LaPdSn2 in Cmcm, (100) surface, 4.5 Å film | PBEsol | calculated band gap 0.00 eV
MgTeMoO6 in P21212, orthorhombic | HISS+SOC | calculated band gap 4.68 eV
TiSe2 in P63/mmc, sheet, 2 layers | LDA | calculated band gap 0.00 eV; vs experiment: TiSe2 (normal phase, 2 trilayers, P-3m1): band gap = 0.05 eV (few layers, film, 2 layers, 300 K, ARPES lineshape fitting)
Ru4NiAl4Ge in Cm | HSE06 | calculated band gap 0.00 eV